First-principles data

DFT-r2SCAN gives Hf4Sn2N3 in C2/m a bulk modulus of 136 GPa.

DFT-r2SCAN gives Hg1 Pd3 in I4/mmm, tetragonal a bulk modulus of 157 GPa.

DFT-HSE06 gives Ge1 S3 Sn2 in Pnma, orthorhombic a calculated least direct gap of 1.48 eV and a calculated band gap with spin-orbit coupling of 1.24 eV.

DFT-r2SCAN predicts that In1 Li1 O4 Zn2 in I4/mmm, tetragonal has a net magnetic moment of 0.0 μB/atom.

r2SCAN+rVV10 predicts that the (11-2) surface of Cu2CdGeTeS3 in Cm (remark: a learned potential puts a cut that couldn't be used 0.12 J/m² lower) has a semilocal electron affinity of 4.53 eV and a semilocal ionisation energy of 5.05 eV.

DFT-r2SCAN gives the (100) surface of Ni8Ru in I4/mmm a work function of 4.5 eV.

DFT-r2SCAN gives B6 Mn1 Re2 in Cmcm, orthorhombic a density of 10.51 g/cm³, an energy above competing phases of 58 meV/atom, a cohesive energy of 6.47 eV/atom and a states at Fermi level of 0.22 per eV per atom.

DFT-HSE06 predicts that potassium gallium disulfide in I-42d, tetragonal has a calculated least direct gap of 3.72 eV.

r2SCAN+rVV10 predicts that Cs1 Cu2 Nb1 S4 in P222<sub>1</sub>, orthorhombic has a density of 3.64 g/cm³, an energy above competing phases of 34 meV/atom and a cohesive energy of 4.51 eV/atom.

r2SCAN+rVV10 predicts that Cs1 Hf12 Sb4 Te4 in Cmmm, orthorhombic has a shear modulus of 31 GPa and a Young's modulus of 77 GPa.

DFT-r2SCAN gives Ga3 La3 Mo2 O12 in P1, triclinic a volume of 12 Å³/atom.

DFT-r2SCAN gives S4 Sc2 Sn1 in Cmcm, orthorhombic a volume of 21 Å³/atom.

r2SCAN+rVV10 with independent particles and HSE06's gap, at long wavelengths predicts that diopside (calcium magnesium disilicate) (gap: HSE06, wavelength: 589, thickness: 500) has a long-wave refractive index by independent particles of 1.66 and a long-wave birefringence by independent particles of 0.030. Experiment gives CaMgSi2O6 (C2/c) a refractive index of 1.67 (diopside, at 589 nm, single listed index) and a size of the birefringence of 0.029 (diopside, single crystal, natural gem mineral).

DFT-r2SCAN gives B3 Os2 Ru1 Zr3 in Pmma, orthorhombic a volume of 13 Å³/atom.

DFT-r2SCAN predicts that AlSi2C2N in Cmc21 has an energy above competing phases of 41 meV/atom and a cohesive energy of 6.19 eV/atom.

DFT-r2SCAN gives the KSbO3-type Bi<sub>3</sub>Mn<sub>3</sub>O<sub>11</sub> (111) surface a surface energy of 0.9 J/m2.

DFT-HSE06 predicts that B2 Ga5 Gd1 Ge6 H8 Na8 O24 in P-4, tetragonal has a calculated least direct gap of 5.48 eV.

DFT-r2SCAN predicts that sodium digermanate in Pbca, orthorhombic has a shear modulus of 28 GPa and a Young's modulus of 69 GPa.

r2SCAN+rVV10 predicts that Ac2 Mg1 N4 Si1 in P3<sub>1</sub>21, trigonal has a density of 7.44 g/cm³, an energy above competing phases of -38 meV/atom and a cohesive energy of 5.65 eV/atom.

DFT-r2SCAN predicts that N3 Nb4 Pt2 in P6<sub>3</sub>/mmc, hexagonal (spin polarization neglected) has a density of 11.71 g/cm³, a cohesive energy of 6.71 eV/atom and a states at Fermi level of 0.297 per eV per atom.

DFT-r2SCAN predicts that Co8 Ga7 Ge5 in P3m1, trigonal has an adsorption energy of CH3 by r2SCAN of 0.54 eV.

G0W0 from r2SCAN gives Dy2O3 in P-3m1 (remark: 4f levels left out) a calculated band gap by G0W0 of 6.40 eV. Experimentally, Dy2O3 (Ia-3) has a band gap of 4.9 eV (optical edge).

DFT-r2SCAN predicts that Be3 Te4 Zn1 in P-43m, cubic has a volume of 24 Å³/atom.

DFT-r2SCAN gives K2NiF4-type CaNdAlO<sub>4</sub> in I4mm, tetragonal a density of 5.56 g/cm³ and an energy above competing phases of 12 meV/atom. As measured, CaNdAlO4 (K2NiF4 type, I4/mmm) has a density of 5.52 g/cm³.

r2SCAN+rVV10 predicts that Ag8 Hf1 K8 Mg8 O32 Sn7 in P1, triclinic has a formation energy of -1.9 eV/atom.

DFT-r2SCAN predicts that Ge1 Si5 Ta3 in C2, monoclinic has a bulk modulus of 191 GPa.

DFT-PBEsol predicts that C2 Pb2 Zr3 in R-3m, rhombohedral has a density of 9.36 g/cm³, an energy above competing phases of 75 meV/atom and a states at Fermi level of 0.33 per eV per atom.

DFT-r2SCAN gives YHf2ZrN4 in P63/mmc a formation energy of -2.0 eV/atom.

r2SCAN+U gives double perovskite Sr<sub>2</sub>CoNbO<sub>6</sub> in Fm-3m, cubic a shear modulus of 117 GPa and a Young's modulus of 290 GPa.

DFT-HSE06 gives I6 Li2 Th1 in P-31m, trigonal a calculated least direct gap of 3.94 eV and a calculated band gap with spin-orbit coupling of 3.42 eV.

DFT-r2SCAN predicts that Au1 In3 O6 in P-1, triclinic has a net magnetic moment of 0.0 μB/atom.

DFT-r2SCAN predicts that Mn2AlSiAs4 in I-4 has a net magnetic moment of 1.1 μB/atom.